{"compound": "MgCd3Se3Te", "space_group": "Pmm2", "system": "(001) biaxial strain, ε = +0.5%", "method": "DFT (PBEsol)", "volume [Å³ per atom]": 23}
{"compound": "C7H5As", "space_group": "Pc", "method": "rVV10", "electron effective mass [electron masses]": 1.81}
{"compound": "platinum ditelluride", "space_group": "P-3m1", "system": "(0001) biaxial strain, ε = -1%", "method": "r2SCAN meta-GGA", "theoretical band gap [eV]": 0.0, "experiment": "PtTe2 (layered 1T, P-3m1): band gap 0.5 eV (monolayer, scanning tunneling spectroscopy)"}
{"compound": "Be8HfNb3", "space_group": "Fmmm", "method": "r²SCAN-L", "remark": "doubtful: it includes the strain energy of another functional's geometry", "formation energy [eV per atom]": -0.2}
{"compound": "Sr3BiO6", "space_group": "R-3", "system": "ε_[0001] = +0.5%, uniaxial", "method": "DFT-LDA", "remark": "doubtful: the average over energy may be far from the value at the Fermi level itself, and can even change the other way", "density of states within about 0.2 eV of the Fermi level [states/eV per atom]": 1.125}
{"compound": "Li2AgF3", "space_group": "P-3m1", "method": "rSCAN", "remark": "doubtful", "hole mass (harmonic mean over directions) [m_e]": 3.263}
{"compound": "CdPtF6", "space_group": "P-31c", "method": "MACE-MPA-0 (machine-learned potential)", "elastic constant C44 [GPa]": 24.53, "Poisson's ratio (Hill average)": 0.307, "longitudinal speed of sound in a polycrystal [km/s]": 2.968, "transverse speed of sound in a polycrystal [km/s]": 1.567, "elastic Debye temperature [K]": 213.5}
{"compound": "TiPdTe4", "space_group": "Cm", "method": "rev-vdW-DF2", "density of states within about 0.2 eV of the Fermi level [states/eV per atom]": 0.454}
{"compound": "Ti3Ga4", "space_group": "Immm", "system": "+2% uniaxial strain along [100]", "method": "DFT (PBEsol)", "volume [Å³ per atom]": 16}
{"compound": "Ge3Si4C3", "space_group": "Cm", "system": "(100) biaxial strain, ε = +1.5%", "method": "HSE06 hybrid DFT", "volume [Å³ per atom]": 14}
{"compound": "Co3Pt2Ni3", "space_group": "R3m", "method": "DFT (PBEsol)", "volume [Å³ per atom]": 12}
{"compound": "La2TaPt4Si3", "space_group": "P-4m2", "method": "r²SCAN+SOC", "density of states within about 0.2 eV of the Fermi level [states/eV per atom]": 0.587}
{"compound": "CrAl3", "space_group": "I4/mmm", "system": "ε_[001] = -1%, uniaxial", "method": "SOGGA11", "remark": "not the ground state", "density of states within about 0.2 eV of the Fermi level [states/eV per atom]": 0.612, "spin polarisation near the Fermi level [%]": 28.48, "largest spin moment on one atom [μB]": 1.785}
{"compound": "Co2PdFe4", "space_group": "I4mm", "method": "DFT (PBEsol)", "volume [Å³ per atom]": 12}
{"compound": "LaZnGa", "space_group": "Ima2", "method": "HSE06 hybrid DFT", "remark": "doubtful: it includes the strain energy of another functional's geometry", "formation energy [eV per atom]": -0.6}
{"compound": "Hf4CN3", "space_group": "C2/c", "method": "PET-OMAD-S (machine-learned potential)", "bulk modulus [GPa]": 256}